First-principles data

crystal & symmetry & system & functional & remark & result & expt. \\
\hline
MgHfB$_{3}$ & R$\bar{3}$m, No. 166 & - & DFT (r2SCAN) & - & formation energy -0.68 eV atom⁻¹ & - \\
Rb2AgVSe4 & Fddd & - & DD-r²SCANH with spin-orbit coupling & - & DD-r²SCANH direct–fundamental gap difference E$_{g}$,dir − E$_{g}$ 0.15 eV & - \\
Mg2Sc2O5 & R-3m & - & r²SCAN+rVV10 & - & density 3.68 g/cm^3; E$_{hull}$ (compound itself excluded from the hull) 154 meV per atom; crystal binding energy relative to isolated atoms 6.29 eV atom⁻¹ & - \\
Ir2GaAs & Pmn21 & - & r²SCAN+rVV10 & - & formation energy -0.30 eV atom⁻¹ & - \\
YBiW$_{2}$O$_{9}$ & C2/c, No. 15 & - & DFT (r2SCAN) & - & net magnetic moment μ 0.00 Bohr magnetons per atom & - \\
SrGa$_{2}$SeS$_{3}$ & Fddd, No. 70 & (1 1 0) surface plane & DFT (r2SCAN) & - & surface energy per unit area 0.49 J/m2 & - \\
Cr$_{3}$N$_{4}$ & P$\bar{3}$m1, No. 164 & - & DFT (r2SCAN) & - & site magnetic moment (max.) 2.10 μ_B; magnetic polarization J 0.00 T; magnitude of the spin polarisation of the Fermi-level density of states 0.00 %; energy of the lowest non-ferromagnetic order relative to the ferromagnetic state -262 meV per magnetic atom & - \\
CdScHf$_{2}$N$_{2}$ & P6$_{3}$/mmc, No. 194 & - & DFT (r2SCAN) & - & formation energy -1.39 eV atom⁻¹ & - \\
LuV$_{6}$S$_{8}$ & P2/m, No. 10 & - & DFT (r2SCAN) & - & density 4.70 g/cm^3; E$_{hull}$ (compound itself excluded from the hull) 38 meV per atom; crystal binding energy relative to isolated atoms 5.18 eV atom⁻¹ & - \\
Ni2Cu49Ge6 & R-3 & - & DFT (r2SCAN) & - & modulus of rigidity 51 GPa; modulus of elasticity in tension 139 GPa & - \\
Ti$_{2}$Fe$_{4}$GeSi & P4/mmm, No. 123 & (1 0 3) surface plane, non-spin-polarized & DFT (PBEsol) & - & surface energy per unit area 3.38 J/m2 & - \\
chalcopyrite MgSiAs$_{2}$ & - & - & hybrid DFT (HSE06) & - & calculated electronic band gap 1.81 eV & band gap 1.83 eV \\
LaSc8Ge2S8 & P2/m & - & DFT (r2SCAN) & - & density 3.82 g/cm^3; crystal binding energy relative to isolated atoms 5.50 eV atom⁻¹; density of states at the Fermi energy 0.295 per eV per atom & - \\
Cr4AlB5 & Cmcm & - & DFT (r2SCAN) & - & specific surface energy of the easiest face in its most favourable termination 1.53 J/m2; Al fraction of the lowest-energy surface in top view 92 % & - \\
RhIrB$_{2}$ & C2/m, No. 12 & (0 0 1) surface plane, slab: large & DFT (r2SCAN) & - & energy of adsorption of H$_{2}$O (r²SCAN meta-GGA) -0.65 eV & - \\
Cs$_{5}$Na$_{4}$Te$_{4}$ & I4/mmm, No. 139 & - & r²SCAN+rVV10 & - & formation energy -1.13 eV atom⁻¹ & - \\
GaCH$_{3}$Te & P3m1, No. 156 & - & r²SCAN+rVV10 & - & formation energy -0.23 eV atom⁻¹ & - \\
Pt$_{5}$Si$_{3}$ & Pbam, No. 55 & (0 4 1) surface plane & DFT (r2SCAN) & - & work function φ 5.11 eV & - \\
NiInSb$_{2}$ & I$\bar{4}$2d, No. 122 & - & HSE06+D3 & - & density 6.96 g/cm^3; E$_{hull}$ (compound itself excluded from the hull) 372 meV per atom & - \\
CuTiO$_{3}$ & P$\bar{1}$, No. 2 & - & r²SCAN+U & - & modulus of rigidity 63 GPa; modulus of elasticity in tension 163 GPa & - \\
MnAuS$_{2}$ & P6$_{3}$/mmc, No. 194 & - & DFT (r2SCAN) & - & calculated electronic band gap 0.00 eV & - \\
Mg2Be2As2Te & R-3m & interstitial H & r²SCAN, against HSE06's band edges & - & donor transition level below the conduction band minimum 0.94 eV; E$_{A}$ − E$_{V}$ 0.30 eV; trap depth of the deepest defect level, relative to the nearest band edge 0.30 eV; E$_{f}$(H_i⁺, E$_{F}$ = E$_{VBM}$) 1.56 eV & - \\
Ag$_{8}$MgAl$_{7}$O$_{16}$ & C2/m, No. 12 & - & DFT (r2SCAN) & - & B$_{0}$ 169 GPa & - \\
V$_{2}$Ga$_{2}$C & P$\bar{3}$m1, No. 164 & - & DFT (r2SCAN) & - & formation energy -0.35 eV atom⁻¹ & - \\
calcite-type InBO$_{3}$ & R$\bar{3}$c, No. 167 & neutral oxygen vacancy defect, O-rich regime & hybrid DFT (HSE06) & - & formation energy E$_{f}$ 5.78 eV & - \\
Ta$_{3}$SbO$_{9}$ & P2$_{1}$/m, No. 11 & - & hybrid DFT (HSE06) & - & formation energy -2.59 eV atom⁻¹ & - \\
BaSr$_{4}$Si$_{2}$Se$_{4}$ & P2$_{1}$/m, No. 11 & - & DFT (r2SCAN) & - & formation energy -1.81 eV atom⁻¹ & - \\
RbLiO$_{2}$ & P2$_{1}$/m, No. 11 & - & DFT (r2SCAN) & - & formation energy -1.33 eV atom⁻¹ & - \\
Ti$_{2}$Ga$_{2}$O & R$\bar{3}$m, No. 166 & (0001) surface plane & DFT (r2SCAN) & perhaps lowered by a distortion & surface energy per unit area 0.93 J/m2 & - \\
ThMnSi & P4/nmm, No. 129 & (0 0 1) surface plane & DFT (r2SCAN) & - & adsorption energy of intact CH$_{4}$ (r²SCAN) -0.11 eV & - \\
Ba$_{2}$Ac$_{2}$GeSe$_{2}$S & Pmma, No. 51 & (1 0 0) surface plane & r²SCAN+rVV10 & - & work function φ 2.79 eV & - \\
Ba$_{4}$CaLaFe$_{6}$O$_{16}$ & P1, No. 1 & - & r²SCAN+U & the magnetic order is undecided & site magnetic moment (max.) 3.85 μ_B; magnetic polarization J 0.00 T; magnitude of the spin polarisation of the Fermi-level density of states 6 %; energy of the lowest non-ferromagnetic order relative to the ferromagnetic state -155 meV per magnetic atom & - \\